Relaxed structures from a DFT study of Fe on Be's site in BeO (P63mc)

They can include metastable forms and reference structures, such as a clean host or a free molecule. Learned potentials proposed many of the starting structures, and made any amorphous part.

A periodic cell (Be111FeO112, charge +2, atomic moments summing to 3.9 μB), relaxed in r2SCAN:
224
Lattice="-1.3454 11.6517 -4.3705 -9.4179 6.991 4.3705 9.4179 -2.3303 8.741" pbc="T T T"
O -1.344 8.543 -2.722
O -2.696 10.858 -2.714
O 0.008 10.858 -2.714
O -4.052 13.208 -2.714
Be -1.344 10.08 -2.167
Be -2.758 12.388 -2.18
O -2.685 12.43 -0.561
O 0.002 3.357 -0.524
O -1.363 5.483 -0.533
O -2.694 7.783 -0.536
O 0.002 7.781 -0.534
O -4.039 10.101 -0.534
O -1.346 10.102 -0.533
O 1.35 10.103 -0.534
O -5.38 12.423 -0.534
O -6.715 14.746 -0.537
Fe 0.002 1.553 -0.275
Be -1.422 3.985 0.038
Be -2.708 6.247 0.004
Be 0.003 6.245 0.006
Be -4.034 8.551 0
Be -1.344 8.551 0.004
Be 1.349 8.552 0.004
Be -5.378 10.876 0.003
Be -2.69 10.87 0.002
Be 0.001 10.87 0.002
Be -6.721 13.202 -0.001
Be -4.038 13.204 0.001
Be -1.344 13.2 -0.007
Be -8.054 15.502 0.002
Be -5.376 15.531 0.002
Be -9.369 17.747 0.038
O 0.001 1.555 1.555
O -4.037 3.884 1.648
O -6.718 8.546 1.646
O -4.029 8.549 1.648
O -8.065 10.882 1.647
O -2.689 10.879 1.645
O -0.003 10.878 1.645
O 2.684 10.876 1.649
O -6.718 13.208 1.648
O -4.031 13.202 1.645
O -1.344 13.205 1.637
O -1.355 3.899 1.659
O 1.358 3.898 1.659
O -5.381 6.214 1.653
O -2.693 6.222 1.654
O 0.002 6.217 1.656
O 2.696 6.22 1.654
O -1.341 8.546 1.652
O 1.346 8.546 1.653
O 4.039 8.547 1.654
O -5.382 10.873 1.654
O -9.416 13.206 1.654
O -8.066 15.528 1.652
O -5.376 15.536 1.65
Be 1.416 0.736 2.191
Be -2.705 3.115 2.202
Be 2.708 3.114 2.202
Be 0.001 3.186 2.191
Be -4.032 5.438 2.186
Be 4.037 5.434 2.185
Be -1.349 5.465 2.199
Be 1.353 5.464 2.199
Be -5.347 7.764 2.182
Be -2.683 7.776 2.186
Be 0.002 7.776 2.188
Be 2.688 7.772 2.187
Be -6.713 10.105 2.183
Be -4.028 10.102 2.184
Be -1.345 10.101 2.183
Be 1.336 10.1 2.183
Be 4.005 10.095 2.182
Be -5.375 12.43 2.184
Be -2.687 12.427 2.183
Be -0.001 12.426 2.183
Be -8.058 12.46 2.182
Be -9.413 14.762 2.188
Be -6.717 14.76 2.187
Be -4.038 14.751 2.181
Be -8.052 17.07 2.198
O 1.342 0.778 3.809
O 4.041 0.776 3.837
O -2.686 3.102 3.837
O 0.001 3.099 3.811
O 2.691 3.101 3.838
O 5.383 3.104 3.836
O -6.697 5.397 3.835
O -4.025 5.43 3.835
O -1.338 5.437 3.845
O 1.342 5.436 3.846
O 4.028 5.423 3.834
O -7.854 7.642 3.845
O 5.355 7.727 3.835
O -5.331 7.764 3.836
O -2.675 7.766 3.836
O 0.001 7.764 3.844
O 2.683 7.763 3.837
O 6.513 9.973 3.846
O -6.731 10.095 3.845
O -4.032 10.099 3.835
O -1.348 10.101 3.834
O 1.329 10.098 3.834
O 3.989 10.095 3.837
O -5.379 12.432 3.835
O -2.688 12.43 3.834
O -0.002 12.431 3.833
O -8.05 12.474 3.837
O -6.718 14.774 3.837
O -4.032 14.761 3.834
Be 4.037 -0.776 4.373
Be 2.696 1.551 4.372
Be 5.38 1.557 4.371
Be -1.349 3.88 4.365
Be 1.352 3.878 4.365
Be 4.038 3.876 4.373
Be -5.356 6.201 4.373
Be -2.688 6.216 4.366
Be 0.002 6.218 4.37
Be 2.694 6.211 4.366
Be 5.366 6.181 4.372
Be 6.682 8.425 4.407
Be -3.998 8.549 4.372
Be 1.343 8.548 4.364
Be 4.014 8.531 4.372
Be -6.599 8.562 4.408
Be -1.342 8.552 4.363
Be -5.357 10.888 4.372
Be -2.687 10.878 4.368
Be -0.009 10.877 4.367
Be 2.654 10.877 4.371
Be 5.257 10.894 4.408
Be -7.992 10.976 4.409
Be -6.705 13.237 4.374
Be -4.031 13.203 4.366
Be -1.345 13.198 4.366
Be 1.342 13.202 4.366
Be -5.377 15.541 4.369
Be -2.689 15.514 4.36
O 6.721 -0.774 6.017
O 2.688 1.551 6.017
O 5.383 1.552 6.024
O -1.343 3.879 6.015
O 1.345 3.878 6.015
O 4.034 3.879 6.023
O 6.724 3.888 6.019
O -5.378 6.213 6.021
O -2.691 6.214 6.02
O 2.695 6.212 6.02
O 5.379 6.208 6.022
O -6.708 8.547 6.028
O -4.026 8.545 6.022
O -1.343 8.547 6.02
O 1.348 8.548 6.021
O 4.035 8.542 6.021
O -5.38 10.872 6.018
O -2.689 10.876 6.02
O -0.003 10.875 6.021
O 2.685 10.873 6.021
O -4.036 13.199 6.017
O -1.344 13.207 6.022
O 1.347 13.198 6.017
O -2.692 15.528 6.016
O 0.001 6.213 6.057
Be 0.001 3.097 6.55
Be -1.374 5.418 6.513
Be 1.378 5.417 6.511
Be 0.002 7.805 6.514
Be 4.031 0.776 6.553
Be 6.716 0.785 6.554
Be 2.695 3.098 6.553
Be 5.38 3.109 6.554
Be 8.062 3.138 6.553
Be -4.036 5.433 6.555
Be 4.041 5.429 6.555
Be 6.725 5.439 6.556
Be 5.364 7.75 6.567
Be -5.355 7.761 6.568
Be -2.688 7.772 6.553
Be 2.692 7.767 6.552
Be -4.03 10.099 6.557
Be -1.347 10.105 6.552
Be 1.341 10.105 6.554
Be 4.013 10.09 6.567
Be -2.691 12.424 6.552
Be 0.002 12.424 6.553
Be 2.691 12.423 6.555
Be -4.055 14.733 6.551
Be -1.344 14.744 6.552
O 4.034 0.778 8.205
O 6.734 0.775 8.215
O 0.002 3.108 8.203
O 2.691 3.108 8.205
O 5.381 3.112 8.207
O -4.03 5.441 8.206
O -1.342 5.437 8.212
O 1.345 5.436 8.211
O 4.035 5.438 8.206
O -2.687 7.767 8.207
O 0.001 7.765 8.214
O 2.691 7.766 8.206
O -1.344 10.097 8.207
O 1.346 10.094 8.207
O -2.691 12.425 8.205
O 0.004 12.423 8.207
O -1.344 14.764 8.214
Be 0.002 6.213 8.332
Be 5.36 1.568 8.742
Be 1.347 3.862 8.73
Be 4.035 3.885 8.739
Be -2.705 6.225 8.732
Be 2.709 6.223 8.732
Be -1.361 8.556 8.732
Be 1.364 8.554 8.732
Be -2.694 10.873 8.738
Be 0.001 10.872 8.74
Be -1.344 13.178 8.743
O 1.349 3.876 10.386
O -1.349 8.551 10.387
Be 2.712 3.08 10.922
Be -1.459 5.371 10.908
Be 1.462 5.371 10.908
O 0.001 6.215 10.89
Be 0.002 7.902 10.908

A periodic cell (Be111FeO112, charge -2, atomic moments summing to 2 μB), relaxed in r2SCAN:
224
Lattice="-1.3454 11.6517 -4.3705 -9.4179 6.991 4.3705 9.4179 -2.3303 8.741" pbc="T T T"
O -1.347 8.543 -2.717
O -2.7 10.862 -2.711
O 0.01 10.862 -2.718
O -4.048 13.197 -2.71
Be -1.341 10.11 -2.187
Be -2.716 12.41 -2.123
O -0.086 3.439 -0.701
O -1.395 5.518 -0.536
O -2.702 7.791 -0.534
O -0.007 7.797 -0.53
O -4.042 10.093 -0.532
O -1.348 10.107 -0.525
O 1.352 10.098 -0.526
O -5.389 12.423 -0.532
O -2.735 12.401 -0.461
O -6.712 14.732 -0.532
Be -1.371 3.949 -0.022
Be -2.707 6.245 0.007
Be 0.02 6.212 -0.012
Be -4.044 8.549 0.009
Be 1.35 8.546 -0.002
Be -1.347 8.554 0.002
Be -5.379 10.874 0.002
Be -2.699 10.867 0.025
Be 0.006 10.874 0.016
Be -6.726 13.193 0.01
Be -4.047 13.199 0.025
Be -8.053 15.502 0.008
Be -5.372 15.526 0
Be -9.372 17.81 -0.021
Fe 0.162 1.651 0.07
O -5.384 6.201 1.645
O -4.027 8.549 1.647
O -6.703 8.555 1.612
O -8.051 10.888 1.613
O -5.365 10.883 1.641
O -9.427 13.205 1.648
O -4.037 3.877 1.652
O -1.349 3.893 1.653
O 1.367 3.918 1.735
O -2.699 6.221 1.66
O -0.001 6.223 1.659
O 2.706 6.229 1.664
O -1.342 8.545 1.656
O 1.351 8.545 1.657
O 4.047 8.55 1.657
O -2.686 10.866 1.672
O 0.002 10.863 1.671
O 2.688 10.874 1.655
O -6.717 13.207 1.651
O -4.039 13.21 1.671
O -1.344 13.204 1.66
O -8.067 15.521 1.661
O -5.378 15.533 1.654
O -0.044 1.525 2.005
Be 1.342 0.792 2.2
Be -2.677 3.099 2.183
Be 0.015 3.091 2.2
Be 2.695 3.107 2.22
Be -4.038 5.434 2.193
Be -1.342 5.438 2.183
Be 1.354 5.448 2.181
Be 4.037 5.433 2.185
Be -5.382 7.768 2.231
Be -2.693 7.771 2.195
Be 0.003 7.765 2.183
Be 2.7 7.77 2.185
Be -6.721 10.099 2.187
Be -4.039 10.093 2.197
Be -1.345 10.092 2.195
Be 1.348 10.095 2.19
Be 4.039 10.103 2.191
Be -8.069 12.423 2.233
Be -5.384 12.426 2.2
Be -2.688 12.428 2.187
Be 0 12.427 2.181
Be -9.418 14.754 2.194
Be -6.722 14.752 2.198
Be -4.039 14.76 2.196
Be -8.066 17.088 2.185
O -7.828 7.528 3.673
O -2.682 3.097 3.843
O 5.385 3.106 3.839
O -6.682 5.35 3.833
O -4.01 5.41 3.838
O -1.337 5.44 3.841
O 4.032 5.427 3.842
O -5.267 7.716 3.817
O 5.36 7.723 3.836
O -2.655 7.766 3.84
O 0.011 7.771 3.839
O 2.69 7.768 3.839
O 6.532 9.981 3.761
O -6.665 10.136 3.799
O -4.017 10.099 3.841
O -1.338 10.096 3.845
O 1.337 10.097 3.841
O 3.99 10.096 3.837
O -5.368 12.439 3.845
O -2.687 12.426 3.841
O 0.001 12.425 3.837
O -8.055 12.537 3.826
O -6.71 14.784 3.845
O -4.032 14.762 3.842
O 1.377 0.757 3.902
O 4.055 0.769 3.851
O 0.002 3.142 3.902
O 2.698 3.108 3.873
O 1.351 5.455 3.853
Be 0.001 1.551 4.348
Be 4.042 -0.776 4.371
Be 2.702 1.544 4.383
Be 5.385 1.551 4.369
Be -1.341 3.887 4.384
Be 1.346 3.895 4.384
Be 4.038 3.879 4.378
Be -5.37 6.229 4.355
Be -2.685 6.213 4.365
Be 0.005 6.216 4.372
Be 2.692 6.215 4.372
Be 5.375 6.2 4.37
Be -4.044 8.527 4.364
Be -1.336 8.54 4.371
Be 1.35 8.543 4.37
Be 4.039 8.542 4.364
Be 6.714 8.542 4.361
Be -5.38 10.871 4.369
Be -2.691 10.869 4.37
Be -0.001 10.875 4.371
Be 2.682 10.873 4.371
Be 5.376 10.859 4.362
Be -6.74 13.203 4.369
Be -4.036 13.205 4.372
Be -1.345 13.201 4.367
Be 1.346 13.202 4.37
Be -5.375 15.541 4.375
Be -7.085 8.675 4.48
Be -8.14 10.532 4.472
O 6.713 -0.766 5.998
O 2.697 1.555 6.039
O 5.375 1.559 6.021
O -1.352 3.89 6.037
O 1.353 3.89 6.039
O 4.04 3.888 6.027
O 6.716 3.894 6.015
O -5.373 6.204 6.027
O -2.686 6.213 6.02
O 0.001 6.216 6.025
O 2.694 6.216 6.023
O 5.378 6.21 6.022
O -4.017 8.545 6.027
O -1.334 8.544 6.022
O 1.349 8.543 6.019
O 4.037 8.543 6.017
O -5.373 10.877 6.033
O -2.686 10.871 6.021
O 0.003 10.869 6.019
O 2.686 10.869 6.021
O -4.031 13.2 6.023
O -1.343 13.189 6.017
O 1.35 13.185 6.015
O -2.684 15.515 5.999
O -6.69 8.545 6.101
Be 6.729 0.781 6.547
Be -0.001 3.104 6.548
Be -5.37 7.766 6.547
Be -2.688 7.768 6.548
Be -1.338 14.753 6.547
Be 4.038 0.777 6.559
Be 2.697 3.108 6.559
Be 5.382 3.11 6.56
Be 8.064 3.115 6.559
Be -4.036 5.436 6.552
Be -1.345 5.44 6.562
Be 1.347 5.44 6.561
Be 4.038 5.438 6.56
Be 6.726 5.443 6.558
Be 0.005 7.766 6.559
Be 2.697 7.768 6.554
Be 5.382 7.763 6.557
Be -4.037 10.093 6.552
Be -1.344 10.098 6.552
Be 1.347 10.096 6.558
Be 4.035 10.097 6.557
Be -2.69 12.422 6.554
Be 0.004 12.421 6.557
Be 2.696 12.42 6.559
Be -4.027 14.754 6.56
O 4.031 0.775 8.209
O 6.708 0.784 8.197
O -0.002 3.099 8.194
O 2.697 3.101 8.2
O 5.373 3.111 8.21
O -4.029 5.438 8.206
O -1.341 5.439 8.207
O 1.347 5.437 8.204
O 4.038 5.434 8.201
O -2.69 7.768 8.192
O 0.002 7.769 8.201
O 2.696 7.77 8.191
O -1.346 10.103 8.193
O 1.343 10.098 8.199
O -2.693 12.42 8.204
O 0.002 12.413 8.207
O -1.346 14.731 8.196
Be 5.381 1.551 8.741
Be -1.34 3.881 8.738
Be 1.346 3.87 8.723
Be 4.033 3.885 8.748
Be -2.689 6.219 8.736
Be 2.7 6.218 8.737
Be 1.355 8.547 8.738
Be -1.353 8.551 8.722
Be -2.691 10.874 8.739
Be 0 10.868 8.749
Be -1.345 13.198 8.742
Be 0.004 6.215 8.755
O 1.348 3.837 10.337
O -1.383 8.568 10.335
O 0.001 6.212 10.393
Be 2.696 3.092 10.929
Be -1.36 5.426 10.936
Be 1.393 5.402 10.893
Be -0.007 7.821 10.889

A periodic cell (Be111FeO112, charge -3, atomic moments summing to 1.1 μB), relaxed in r2SCAN:
224
Lattice="-1.3454 11.6517 -4.3705 -9.4179 6.991 4.3705 9.4179 -2.3303 8.741" pbc="T T T"
O -1.347 8.536 -2.721
O -2.706 10.845 -2.716
O 0.015 10.845 -2.713
O -4.055 13.197 -2.672
Be -1.344 10.103 -2.189
Be -2.716 12.4 -2.128
O -0.036 3.521 -0.846
O -1.379 5.583 -0.556
O -2.712 7.808 -0.537
O 0.004 7.815 -0.535
O -4.047 10.097 -0.536
O -1.348 10.11 -0.527
O 1.357 10.102 -0.528
O -5.397 12.421 -0.528
O -2.739 12.399 -0.458
O -6.718 14.739 -0.536
Be -2.68 6.232 -0.002
Be -0.008 6.205 -0.022
Be -4.045 8.553 0.006
Be -1.347 8.552 -0.007
Be 1.352 8.55 -0.003
Be -5.382 10.876 0
Be -2.7 10.869 0.02
Be 0.007 10.869 0.019
Be -6.729 13.199 0.007
Be -4.049 13.2 0.023
Be -8.057 15.514 0
Be -5.374 15.53 0.003
Be -9.386 17.833 -0.015
Fe 0.016 1.853 0.077
Be -1.297 3.553 0.091
O -5.388 6.204 1.641
O -6.712 8.552 1.623
O -4.03 8.559 1.643
O -8.027 10.901 1.565
O -5.364 10.885 1.64
O -9.417 13.204 1.637
O -6.716 13.213 1.649
O -4.045 3.883 1.652
O -1.401 3.949 1.719
O 1.388 3.97 1.734
O -2.707 6.243 1.659
O -0.002 6.242 1.66
O 2.707 6.245 1.664
O -1.343 8.554 1.651
O 1.354 8.555 1.655
O 4.048 8.558 1.655
O -2.686 10.867 1.669
O 0.004 10.865 1.67
O 2.692 10.881 1.652
O -4.04 13.211 1.673
O -1.347 13.194 1.671
O -8.066 15.522 1.653
O -5.382 15.539 1.656
Be 0.003 3.026 1.859
O -0.015 1.42 1.979
Be -2.681 3.112 2.211
Be 2.669 3.125 2.218
Be -4.034 5.441 2.187
Be 4.027 5.436 2.181
Be -1.348 5.457 2.184
Be 1.342 5.467 2.196
Be -5.382 7.768 2.232
Be -2.697 7.777 2.189
Be 0.002 7.773 2.179
Be 2.703 7.78 2.188
Be -6.724 10.101 2.179
Be -4.04 10.096 2.193
Be -1.344 10.095 2.192
Be 1.354 10.101 2.19
Be 4.053 10.115 2.209
Be -8.071 12.424 2.225
Be -5.385 12.43 2.197
Be -2.689 12.429 2.184
Be -0.004 12.43 2.181
Be -9.417 14.749 2.193
Be -6.723 14.755 2.194
Be -4.038 14.765 2.189
Be -8.066 17.083 2.18
Be 1.348 0.751 2.251
O -7.911 7.577 3.72
O 6.572 9.942 3.739
O 4.044 0.776 3.837
O 5.38 3.107 3.83
O -6.693 5.372 3.83
O -4.012 5.409 3.836
O 4.028 5.425 3.838
O -5.253 7.702 3.799
O 5.356 7.717 3.831
O -2.655 7.777 3.838
O 0.009 7.782 3.838
O 2.691 7.774 3.84
O -6.682 10.143 3.79
O -4.025 10.104 3.837
O -1.341 10.105 3.84
O 1.343 10.104 3.838
O 4.01 10.101 3.841
O -5.372 12.441 3.842
O -2.69 12.43 3.84
O -0.001 12.43 3.837
O -8.049 12.538 3.829
O -6.707 14.789 3.841
O -4.036 14.764 3.838
O 1.381 0.749 3.916
O -2.695 3.096 3.864
O 0 3.118 3.941
O 2.696 3.107 3.87
O -1.338 5.457 3.854
O 1.347 5.464 3.863
Be -0.005 1.569 4.339
Be -5.372 6.236 4.345
Be 4.043 -0.77 4.368
Be 2.698 1.55 4.385
Be 5.376 1.554 4.359
Be -1.322 3.878 4.359
Be 1.319 3.881 4.363
Be 4.03 3.879 4.375
Be -2.686 6.216 4.359
Be 0.001 6.221 4.37
Be 2.689 6.218 4.37
Be 5.371 6.199 4.368
Be -4.054 8.527 4.351
Be -1.338 8.548 4.366
Be 6.718 8.524 4.357
Be 1.352 8.551 4.365
Be 4.047 8.562 4.361
Be -8.155 10.643 4.427
Be -5.394 10.868 4.366
Be -2.697 10.874 4.366
Be 0.003 10.88 4.365
Be 2.708 10.878 4.368
Be -6.741 13.213 4.373
Be -4.041 13.207 4.369
Be -1.347 13.207 4.365
Be -5.375 15.549 4.375
Be -7.245 8.759 4.512
O 6.719 -0.761 5.991
O 2.694 1.556 6.038
O 5.364 1.565 6.006
O -1.357 3.894 6.04
O 1.354 3.893 6.041
O 4.034 3.887 6.024
O 6.71 3.896 6.007
O -5.381 6.212 6.019
O -2.694 6.219 6.016
O -0.001 6.221 6.024
O 2.693 6.216 6.021
O 5.373 6.206 6.019
O -1.344 8.549 6.016
O 1.347 8.546 6.015
O 4.035 8.543 6.018
O -4.036 8.55 6.016
O -5.378 10.878 6.027
O -2.694 10.874 6.015
O -0.001 10.874 6.011
O 2.686 10.874 6.02
O -4.036 13.2 6.019
O -1.346 13.191 6.016
O 1.344 13.191 6.016
O -2.685 15.509 5.988
O -6.737 8.553 6.087
Be 6.727 0.794 6.539
Be -0.002 3.105 6.533
Be -4.043 5.444 6.547
Be -5.397 7.778 6.524
Be -2.703 7.771 6.536
Be 0 7.77 6.549
Be 2.699 7.768 6.544
Be -4.047 10.096 6.546
Be -1.349 10.104 6.542
Be 1.347 10.104 6.545
Be -1.341 14.755 6.55
Be 4.038 0.782 6.561
Be 2.69 3.11 6.557
Be 5.383 3.112 6.558
Be 8.068 3.11 6.597
Be -1.351 5.44 6.551
Be 1.346 5.438 6.554
Be 4.035 5.435 6.558
Be 6.724 5.437 6.56
Be 5.38 7.76 6.552
Be 4.035 10.1 6.556
Be -2.694 12.426 6.552
Be 0.002 12.425 6.554
Be 2.698 12.426 6.553
Be -4.03 14.757 6.558
O 4.027 0.783 8.207
O 6.672 0.791 8.164
O -0.001 3.102 8.191
O 2.692 3.105 8.201
O 5.37 3.121 8.204
O -4.031 5.445 8.2
O -1.345 5.441 8.198
O 1.347 5.439 8.198
O 4.033 5.437 8.2
O -2.701 7.77 8.174
O -0.001 7.773 8.186
O 2.699 7.765 8.179
O -1.35 10.11 8.177
O 1.343 10.106 8.182
O -2.696 12.417 8.201
O 0.002 12.414 8.202
O -1.345 14.721 8.198
Be 2.692 1.554 8.739
Be 5.39 1.562 8.737
Be -1.341 3.881 8.73
Be 1.344 3.876 8.727
Be 4.036 3.886 8.746
Be -2.69 6.223 8.733
Be 0.002 6.214 8.74
Be 2.695 6.216 8.743
Be -1.367 8.559 8.702
Be 1.364 8.555 8.709
Be -2.694 10.872 8.741
Be -0.001 10.868 8.744
Be -1.345 13.195 8.739
Be 6.871 -0.742 8.772
O -1.4 8.577 10.296
O 1.345 3.848 10.35
O 0.001 6.218 10.369
Be -0.006 7.842 10.793
Be 2.694 3.1 10.928
Be -1.353 5.425 10.925
Be 1.373 5.415 10.921

A periodic cell (Be111FeO112, charge -1, atomic moments summing to 2.8 μB), relaxed in r2SCAN:
224
Lattice="-1.3454 11.6517 -4.3705 -9.4179 6.991 4.3705 9.4179 -2.3303 8.741" pbc="T T T"
O -1.346 8.545 -2.72
O -2.697 10.87 -2.714
O 0.006 10.87 -2.715
O -4.043 13.204 -2.715
Be -1.345 10.108 -2.19
Be -2.692 12.427 -2.146
O 0 3.418 -0.636
O -1.378 5.5 -0.534
O -2.698 7.786 -0.535
O 0.001 7.783 -0.534
O -4.042 10.096 -0.532
O -1.346 10.103 -0.53
O 1.351 10.095 -0.532
O -5.386 12.425 -0.532
O -2.722 12.41 -0.477
O -6.716 14.743 -0.534
Fe 0.002 1.555 0.014
Be -1.344 3.929 -0.011
Be -2.702 6.237 0.002
Be 0.001 6.227 -0.007
Be -4.04 8.55 0
Be 1.351 8.548 -0.001
Be -1.345 8.553 -0.002
Be -5.381 10.875 0
Be -2.696 10.871 0.014
Be 0.005 10.87 0.014
Be -6.724 13.199 0
Be -4.042 13.201 0.015
Be -8.06 15.515 0.001
O -4.028 8.547 1.649
O -6.703 8.556 1.622
O -8.05 10.89 1.622
O 2.682 10.878 1.649
O -6.721 13.21 1.65
O -5.38 15.537 1.65
O -4.035 3.883 1.652
O -1.345 3.892 1.657
O 1.348 3.891 1.657
O -5.382 6.213 1.654
O -2.694 6.221 1.656
O 0.001 6.217 1.651
O 2.697 6.219 1.656
O -1.342 8.545 1.652
O 1.348 8.545 1.653
O 4.038 8.547 1.654
O -5.374 10.879 1.651
O -2.69 10.868 1.664
O -0.002 10.868 1.665
O -9.418 13.206 1.652
O -4.041 13.209 1.664
O -1.345 13.204 1.656
O -8.068 15.529 1.655
O 0 1.553 1.973
Be 1.347 0.775 2.225
Be -2.681 3.102 2.182
Be 0.001 3.108 2.226
Be 2.682 3.099 2.181
Be -4.034 5.436 2.186
Be -1.345 5.438 2.184
Be 1.347 5.437 2.185
Be 4.034 5.43 2.185
Be -5.372 7.77 2.19
Be -2.687 7.771 2.187
Be 0.003 7.767 2.183
Be 2.693 7.769 2.188
Be -6.727 10.097 2.179
Be -4.036 10.098 2.189
Be -1.346 10.096 2.192
Be 1.343 10.098 2.189
Be 4.029 10.104 2.19
Be -8.065 12.435 2.19
Be -5.382 12.429 2.19
Be -2.689 12.429 2.183
Be -0.001 12.429 2.184
Be -9.418 14.762 2.185
Be -6.723 14.761 2.188
Be -4.038 14.761 2.191
Be -8.073 17.088 2.184
O -7.803 7.612 3.735
O 6.46 9.942 3.735
O 4.044 0.776 3.839
O -2.685 3.104 3.842
O 2.687 3.1 3.842
O 5.381 3.105 3.836
O -6.691 5.378 3.836
O -4.023 5.43 3.836
O -1.345 5.444 3.839
O 1.347 5.442 3.841
O 4.026 5.419 3.837
O 5.346 7.708 3.835
O -5.312 7.765 3.837
O -2.671 7.77 3.838
O 0.003 7.767 3.836
O 2.681 7.763 3.838
O -6.723 10.1 3.828
O -4.031 10.101 3.839
O -1.347 10.097 3.842
O 1.329 10.097 3.839
O 3.969 10.097 3.836
O -5.377 12.43 3.839
O -2.689 12.429 3.838
O -0.001 12.428 3.838
O -8.039 12.49 3.837
O -6.714 14.774 3.838
O -4.038 14.758 3.836
O 1.377 0.756 3.893
O 0 3.143 3.894
Be 4.037 -0.776 4.37
Be 2.697 1.548 4.385
Be 0.001 1.553 4.355
Be 5.384 1.552 4.371
Be -4.029 3.879 4.368
Be -1.345 3.892 4.385
Be 1.347 3.89 4.386
Be 4.03 3.874 4.369
Be -8.035 6.192 4.359
Be -5.372 6.207 4.363
Be -2.686 6.215 4.37
Be 0.001 6.213 4.371
Be 2.689 6.211 4.37
Be 5.369 6.193 4.371
Be -6.69 8.522 4.359
Be -4.013 8.545 4.372
Be -1.337 8.544 4.373
Be 1.344 8.544 4.371
Be 4.029 8.54 4.363
Be 6.69 8.522 4.359
Be -8.073 10.919 4.359
Be -5.386 10.871 4.369
Be -2.692 10.877 4.371
Be -0.006 10.876 4.371
Be 2.67 10.875 4.374
Be 5.347 10.854 4.359
Be -6.714 13.225 4.374
Be -4.034 13.203 4.371
Be -1.345 13.206 4.37
Be -5.375 15.544 4.374
Be -2.689 15.53 4.365
O 6.705 -0.764 5.994
O 2.696 1.556 6.035
O 5.377 1.559 6.021
O -1.351 3.889 6.035
O 1.353 3.889 6.035
O 4.035 3.882 6.021
O 6.721 3.89 6.018
O -5.379 6.213 6.02
O -2.689 6.216 6.022
O 0.001 6.215 6.024
O 2.691 6.214 6.022
O 5.377 6.209 6.023
O -6.719 8.54 6.027
O -4.029 8.546 6.023
O -1.341 8.545 6.023
O 1.345 8.544 6.021
O 4.035 8.544 6.018
O -5.383 10.87 6.021
O -2.692 10.873 6.021
O -0.002 10.874 6.021
O 2.685 10.873 6.025
O -4.038 13.194 6.019
O -1.345 13.196 6.02
O 1.349 13.196 6.019
O -2.692 15.509 5.994
Be -1.345 14.759 6.55
Be 4.038 0.778 6.561
Be 6.73 0.778 6.55
Be 0.001 3.105 6.551
Be 2.694 3.107 6.562
Be 5.381 3.109 6.557
Be 8.066 3.114 6.56
Be -4.036 5.439 6.552
Be -1.344 5.44 6.563
Be 1.346 5.44 6.564
Be 4.037 5.434 6.555
Be 6.725 5.442 6.555
Be -5.38 7.768 6.554
Be -2.689 7.77 6.554
Be 0.002 7.766 6.56
Be 2.694 7.769 6.551
Be 5.382 7.768 6.554
Be -4.038 10.097 6.556
Be -1.346 10.1 6.555
Be 1.343 10.099 6.556
Be 4.038 10.098 6.555
Be -2.691 12.426 6.556
Be 0.001 12.427 6.557
Be 2.695 12.424 6.556
Be -4.037 14.748 6.559
O 4.033 0.778 8.21
O 6.724 0.781 8.199
O 0 3.103 8.197
O 2.693 3.106 8.207
O 5.377 3.113 8.208
O -4.035 5.44 8.201
O -1.343 5.44 8.21
O 1.345 5.44 8.211
O 4.037 5.435 8.202
O -2.691 7.771 8.195
O 0.002 7.766 8.208
O 2.695 7.77 8.194
O -1.346 10.1 8.2
O 1.344 10.1 8.202
O -2.692 12.421 8.206
O 0.001 12.42 8.207
O -1.345 14.753 8.198
Be 2.692 1.554 8.741
Be 5.386 1.553 8.739
Be 1.344 3.878 8.735
Be 4.034 3.884 8.744
Be -2.694 6.221 8.736
Be 2.696 6.219 8.735
Be -1.349 8.547 8.735
Be 1.352 8.547 8.735
Be -2.691 10.874 8.74
Be -0.002 10.872 8.742
Be -1.345 13.208 8.738
Be 0.001 6.215 8.765
O 1.348 3.857 10.364
O 0.001 6.215 10.418
O -1.366 8.561 10.363
Be 2.692 3.097 10.931
Be -1.386 5.413 10.921
Be 1.388 5.413 10.921
Be 0.001 7.816 10.921
